Computed values

* Mn2PtNi9 (P-3m1, No. 164): GGA-PBEsol average DOS within approximately ±0.4 eV of the Fermi level 1.309 states/eV per atom, spin polarization near the Fermi level -14.08 %, Voigt–Reuss–Hill shear modulus 99.35 GPa, polycrystalline Young's modulus (Hill) 257.2 GPa, elastic stiffness c11 376.1 GPa, elastic stiffness c12 142.9 GPa
* Ca2Ge3O8 (C2/m, No. 12), (110) slab, 10.3 Å film: r²SCAN surface energy γ 1.0 J/m^2
* ordered PbS0.5Te0.5 (R3m, No. 160), (11-20) slab, 10.6 Å film: HSE surface energy γ 0.2 J/m^2
* Nb2TiVO8 (Imm2, No. 44), O-site F (F_O) (site 1 of 4), 1 in 24: r²SCAN lattice constant a 6.738 angstrom, b-axis length 6.654 angstrom, cell length c 6.030 angstrom, average nearest-neighbor distance at the 3-coordinate dopant site 2.176 angstrom, relative variation of the volume per atom 1.053 %
* SrCo2PAs (I4mm, No. 107): GGA-PBEsol heat of formation -0.8 eV per atom
* Mg4HgPbSe4Te2 (Cm, No. 8): r²SCAN mean atomic volume 31 Å³ per atom
* Zr2Ta2AlC3 (P3m1, No. 156), neutral Al-on-Ta antisite defect (Al_Ta) (site 4 of 4), 48-atom cell: r²SCAN average DOS within approximately ±0.4 eV of the Fermi level 0.353 states/eV per atom
* β-tellurium trioxide, Te-site Ti (Ti_Te), 1 in 8: MACE-MPA-0 (machine-learned potential) substitution energy -3.9 eV
* Ti2Rh3Cu, (10-10) film, about 7 Å thick ({211} on the underlying cubic axes), with Au for the outermost Cu: HSE work function Φ 4.2 eV
* Y2TiInN (P4/mmm, No. 123), Ti-site vanadium, 25% V: PBEsol+SOC average DOS within approximately ±0.4 eV of the Fermi level 0.657 states/eV per atom, cell spin magnetic moment 5.475 μ_B, max. atomic spin moment m_s 1.814 μ_B, largest orbital moment magnitude on any atom 0.036 μ_B
* zirconium germanate (ZrGeO4) (I4_1/amd, No. 141): GGA-PBEsol mean atomic volume 12 Å³ per atom; vs observed: ZrGeO4 (I41/a): volume 10.41 Å³/atom (diffraction)
* KCuH2 (C2/m, No. 12), (110) slab, 16.6 Å film: HSE computed minimum direct band gap 2.790 eV